EAM (force field) predicts that Ag₇Pt₂ [I4/mmm, #139] has a bulk modulus B of 119 GPa.
PET-OMAD-S (machine-learned potential) predicts that BaRuN3 [C2/m] (remark: without LO-TO splitting) has a top zone-centre optical mode of 1691 cm^-1.
SOGGA gives Rb₂SiSb₂ [Ibam, #72] an average volume per atom of 37.8 Å³/atom.
r2SCAN+D3(BJ) gives ZrSn₃Se₈ [P3̄m1, #164] an average volume per atom of 26.2 Å³/atom.
HSE06 gives Cs₂PtIClBr₂ [Pm, #6] a bulk modulus B of 8 GPa.
r2SCAN predicts that La2Pd4Sn3Si [P-4m2] has an average volume per atom of 21.7 Å³/atom.
SevenNet-l3i5 (machine-learned potential) gives Rb2Na2Pb4SbAs3 [Cm] (+1% biaxial strain in the (001) plane) an E_strain of 0.634 meV atom⁻¹ and an average in-plane normal stress (+ tensile, − compressive) of 0.287 GPa.
HSE06 predicts that orthorhombic CaZrO₃ (at 12 GPa) has a computed E_gap of 5.83 eV.
PET-OMat-S (machine-learned potential) gives FeIr6Cu [P4/mmm] (-2.4% uniaxial strain along [110]) an average volume per atom of 13.7 Å³/atom.
HSE06 predicts that NiAuAgSn₂ [P3m1, #156] (on the lattice of PdAuAgSn2) has a computed E_gap of 0.00 eV.
WC predicts that BaGa2GeO6 [R3] (R3 order with 33% unlike pairs) has an average electron effective mass of 0.42 m_e.
WC predicts that AgAu₂In [Cmc2₁, #36] has an average volume per atom of 18.3 Å³/atom.
r2SCAN predicts that YPd [Cmcm, #63] (on the lattice of YCu) has a bulk modulus B of 104 GPa.
OFR2 predicts that Mo₂RhAl [P4/mmm, #123] has a computed E_gap of 0.00 eV.
PBE predicts that DyFeCu₁₂ [Fm3̄c, #226] has a lattice parameter a of 11.53 Å.
r2SCAN gives Mo₂Co [I4/mcm, #140] (-2.25% uniaxial strain along [110]) a lattice parameter a of 5.869 Å, a lattice parameter c of 4.787 Å, a density of 10.11 g cm⁻³, an average nearest-neighbor distance of 2.477 Å, a shortest bond length from Mo to its first coordination sphere of 2.495 Å and a longest Mo bond length in the first coordination shell of 3.170 Å.
PBEsol predicts that HfMoNb [P4/nmm, #129] (remark: without LO-TO splitting) has a top zone-centre optical mode of 228 cm^-1.
PBEsol predicts that TaNb₂CrN₄ [R3m, #160] has a net magnetization of 0.06 μB/atom.
HSEsol predicts that CdZrN₂ [I4₁/amd, #141] (on the lattice of MgZrN2) has a computed E_gap of 1.12 eV.
r2SCAN0 predicts that Sc₂Si₂O₇ [Fd3̄m, #227] (on the lattice of Sc2Ti2O7) has a computed E_gap of 6.16 eV.
MVS predicts that Mn₂GeI₆ [C2/m, #12] has an average electron effective mass of 1.29 m_e.
r2SCAN+rVV10 predicts that SnTe₃ [Pmmn, #59] has a density of states within about 0.2 eV of the Fermi energy of 0.559 states/eV per atom.
PBEsol gives UCuP₂ [I4/mmm, #139] (+1.5% biaxial strain in the (001) plane) a density of states within about 0.2 eV of the Fermi energy of 1.387 states/eV per atom, a spin polarization around the Fermi energy of 64.59 %, a largest single-site spin moment (m_max) of 1.284 Bohr magnetons, an E_strain of 3.466 meV atom⁻¹ and an average in-plane normal stress (+ tensile, − compressive) of 2.359 GPa.
CHGNet 0.3.0 (machine-learned potential) gives V5Se4 [I4/m] a single-crystal elastic constant C44 of 33.49 GPa, a Poisson's ratio ν_H in the Hill approximation of 0.357, a longitudinal sound speed in the polycrystalline material of 3.768 km/s, a shear sound speed (polycrystalline) of 1.776 km/s and a Debye temperature (elastic) of 235.2 K.
PET-OMat-S (machine-learned potential) predicts that HFeOSe [Pm] (remark: doubtful: it relaxed to a cell whose proportions differ from the given one's by over 8%) has a bulk modulus B of 26 GPa.
PBEsol predicts that CdMg₅S₅Se [P3m1, #156] has a formation enthalpy of -1.25 eV atom⁻¹.
TPSS gives MnRh₂Ga [I4/mmm, #139] a density of states within about 0.2 eV of the Fermi energy of 0.660 states/eV per atom, an average electron speed at the Fermi level of 2.300 10⁵ m/s, a spin polarization around the Fermi energy of 80.63 % and a largest single-site spin moment (m_max) of 3.446 Bohr magnetons.
PBEsol gives Mg₃Hg₃Se₅Te [P3m1, #156] an average volume per atom of 28.5 Å³/atom.
PET-MAD-S 1.6 (machine-learned potential) predicts that AgSn [P63/mmc] has a formation enthalpy of 0.11 eV atom⁻¹.
PBEsol predicts that RbAuH₂S₂ [Pm, #6] has an average electron effective mass of 0.23 m_e.
LDA predicts that B2 CoFe [Pm-3m] has an average volume per atom of 10.6 Å³/atom. Experiment gives CoFe (Pm-3m) a volume of 11.66 Å³/atom (diffraction).
N12 gives Hf₃Ta₂C₃N₂ [I4/mmm, #139] a computed E_gap of 0.00 eV.